{"formula": "Zn2SnSiW2O12", "sg": "P-3", "xc": "PBEsol", "average volume per atom [Å³ per atom]": 10.3}
{"formula": "C6N6O3", "sg": "P21", "case": "at 2 GPa", "xc": "r2SCAN+D4", "average volume per atom [Å³ per atom]": 11.4}
{"formula": "Th2ZrO6", "sg": "P-3m1", "xc": "PBEsol", "average volume per atom [Å³ per atom]": 13.2}
{"formula": "Sn3S2Se4", "sg": "P3m1", "xc": "r2SCAN+D3(BJ)", "average volume per atom [Å³ per atom]": 25.2}
{"formula": "NaCuFeTeSe", "sg": "P3m1", "xc": "PBEsol", "average volume per atom [Å³ per atom]": 21.0}
{"formula": "CH4", "sg": "I-43m", "case": "at 1 GPa", "xc": "PET-MAD-S 1.6+D3(BJ) (machine-learned potential)", "average volume per atom [Å³ per atom]": 8.0}
{"formula": "Sr2CuNi3P4", "sg": "P-4m2", "xc": "r2SCAN", "average volume per atom [Å³ per atom]": 15.7}
{"formula": "Ni4In3Sn2Sb", "sg": "P3m1", "case": "-1.2% biaxial strain in the (0001) plane", "xc": "r2SCAN", "average volume per atom [Å³ per atom]": 18.4}
{"formula": "In2AlN2As", "sg": "P3m1", "case": "+2% biaxial strain in the (0001) plane", "xc": "PBEsol", "average volume per atom [Å³ per atom]": 17.8}
{"formula": "Sr3NiN3", "sg": "Cmcm", "xc": "N12", "average volume per atom [Å³ per atom]": 17.3}
{"formula": "BeCd3S4", "sg": "I-42m", "xc": "r2SCAN-L", "average volume per atom [Å³ per atom]": 22.2}
{"formula": "Pd3In2Sn3", "sg": "R-3m", "case": "at 5 GPa", "xc": "r2SCAN+rVV10+SOC", "average volume per atom [Å³ per atom]": 19.2}
{"formula": "C6H6N4O2", "sg": "P-1", "case": "at 6 GPa", "xc": "PET-OMat-S+D3(BJ) (machine-learned potential)", "average volume per atom [Å³ per atom]": 7.5, "measured": "C6H6N4O2 (P-1) at ambient pressure: volume = 9.31 Å³/atom (153 K, diffraction)"}
{"formula": "Mg4MnCd3S4Te4", "sg": "Cm", "case": "+1.5% uniaxial strain along [010]", "xc": "MACE-MPA-0+D3(BJ) (machine-learned potential)", "average volume per atom [Å³ per atom]": 28.3}
{"formula": "Ta2MnPd9", "sg": "I4/mmm", "xc": "MACE-MPA-0 (machine-learned potential)", "remark": "not the ground state", "average volume per atom [Å³ per atom]": 15.5}
{"formula": "HgCdTe2", "sg": "P63mc", "xc": "PET-OMAD-S (machine-learned potential)", "average volume per atom [Å³ per atom]": 34.4}
{"formula": "InGa6As6Sb", "sg": "R3m", "case": "at 4 GPa", "xc": "PBEsol", "average volume per atom [Å³ per atom]": 23.0}
{"formula": "Hg4STe3", "sg": "P-43m", "xc": "PBEsol", "average volume per atom [Å³ per atom]": 32.2}
{"formula": "Mn3Ge", "sg": "Pm-3m", "case": "-3% uniaxial strain along [001]", "xc": "WC", "average volume per atom [Å³ per atom]": 11.7}
{"formula": "Sc4CPb2", "sg": "I4/mmm", "xc": "OFR2", "average volume per atom [Å³ per atom]": 21.2}
{"formula": "Ni2Ge", "sg": "P4/nmm", "case": "+1% biaxial strain in the (001) plane", "xc": "PBEsol", "average volume per atom [Å³ per atom]": 12.1}
{"formula": "ReMo3SSe7", "sg": "Pm", "xc": "r2SCAN+D3(BJ)", "average volume per atom [Å³ per atom]": 20.1}
{"formula": "Ti3Co5", "sg": "P4/mmm", "xc": "EAM (force field)", "average volume per atom [Å³ per atom]": 13.3}
{"formula": "Rb2InBiBr6", "sg": "R3", "xc": "PET-OMat-S (machine-learned potential)", "average volume per atom [Å³ per atom]": 42.1}